DFT results

1. Fe3MgGe2O8 in C2/m: DFT-r2SCAN largest atomic spin magnetic moment 3.620 Bohr magnetons
2. Al5As4Sb in R3m, -0.8% uniaxial strain along [0001]: DFT-PBEsol average transverse strain 0.177 %
3. Al5GaN6 in R3: SevenNet-l3i5+D3(BJ) (machine-learned potential) stiffness matrix element C44 104.2 GPa, Poisson's ratio νH in the Hill approximation 0.264, empirically estimated Vickers hardness 16.94 GPa, longitudinal wave velocity of the polycrystalline aggregate 9.621 km/s, polycrystalline shear wave velocity 5.450 km/s, elastic-constant Debye temperature TD 822.0 K
4. BSbO4 in P6_422: MACE-MPA-0 (machine-learned potential) (remark: without LO-TO splitting) highest phonon wavenumber at q = 0 (without LO–TO splitting) 975 cm⁻¹
5. GeSi3C4 in P3m1, (0001) plane strained biaxially by +0.75%: MS2 theoretical energy gap 2.27 eV
6. Sn4CuAu3 in P-3m1, +2% biaxial strain in the (0001) plane, other dimensions held: DFT-PBE mean nearest-neighbor separation 2.788 Å, minimum first-shell coordination distance d_min of Sn 2.846 Å, maximum distance from Sn to its first-shell neighbors 2.951 Å
7. ReMoSe4 in P-6m2: DFT (LDA) N(E) within ~0.2 eV of EF 0.554 states/eV per atom
8. InAlP2 in P-4m2, -1% uniaxial strain along [001]: DFT-PBE theoretical energy gap 1.61 eV [measured: Al0.5In0.5P (alloy, F-43m): smallest direct gap = 2.69 eV (film, 5 K)]
9. Ti3HfSi3Ge in Pm, (010) plane strained biaxially by +1.6%: PET-OMAD-S (machine-learned potential) ΔE vs. the undeformed cell 5.753 meV per atom, ⟨σ∥⟩ (tension positive) 3.645 GPa
10. TlAgSe2 in P3m1: MACE-MPA-0 (machine-learned potential) bulk modulus B0 38 GPa
11. Al2AsSb in R3m: DFT-PBEsol softest optical mode frequency at q = 0 (negative if unstable) 56.44 cm⁻¹
12. Hf2ScKO6 in Amm2, at 10 GPa: AM05 theoretical energy gap 3.46 eV
13. CuCoSi2 in Pmn2_1: PET-OMat-S (machine-learned potential) (remark: doubtful: it relaxed to a cell whose proportions differ from the given one's by over 8%) formation energy from the elements -0.19 eV atom⁻¹
14. VNb3TaN5 in Cm, (001) plane strained biaxially by -3.6%: DFT-PBEsol volume per atom 9.7 Å3/atom
15. B6N5P in R3, biaxially strained by -3.6% in the (0001) plane, cell otherwise fixed: GFN1-xTB (tight binding) hole effective mass mh* harmonically averaged over directions 0.997 m₀, ΔE vs. the undeformed cell 52.76 meV per atom, ⟨σ∥⟩ (tension positive) -37.07 GPa
16. orthorhombic NiSi in Pnma, sheared by +4.5% between the [100] and [001] axes: DFT-PBE (remark: doubtful: the k-mesh, or the interpolation on it, may be too coarse) N(E) within ~0.2 eV of EF 0.288 states/eV per atom
17. Ag2CuIn in P3m1, +6.75% shear strain between [11-20] and [0001]: rev-vdW-DF2 N(E) within ~0.2 eV of EF 0.282 states/eV per atom, mean magnitude of the group velocity on the Fermi surface 10.19 10⁵ m/s, ΔE vs. the undeformed cell 6.867 meV per atom, shear stress σs 1.613 GPa
18. In3Sb2As in P3m1: RPBE volume per atom 35.8 Å3/atom
19. HfAl2SrO6 in P4/mmm: DFT-PBEsol volume per atom 9.9 Å3/atom
20. PdCo6 in C2/m, (001) plane strained biaxially by -2.4%: DFT-PBEsol a-axis lattice constant 7.721 Å, b-axis length 3.449 Å, c lattice constant 5.750 Å, theoretical density 10.10 g/cm³, mean nearest-neighbor separation 2.420 Å, minimum first-shell coordination distance d_min of Pd 2.482 Å
21. Bi2LiNaO6 in R3: DFT-PBEsol CBM effective mass 0.52 m₀
22. PdCoSi4 in P4/mmm, +0.75% biaxial strain in the (001) plane: DFT (LDA) N(E) within ~0.2 eV of EF 0.216 states/eV per atom
23. GeMo3C3Sn in P3m1: PW91 theoretical energy gap 0.00 eV
24. CoAl in P-6m2: LDA (VWN) N(E) within ~0.2 eV of EF 0.721 states/eV per atom, mean magnitude of the group velocity on the Fermi surface 4.189 10⁵ m/s, spin polarization P close to the Fermi level -5.18 %, largest atomic spin magnetic moment 0.562 Bohr magnetons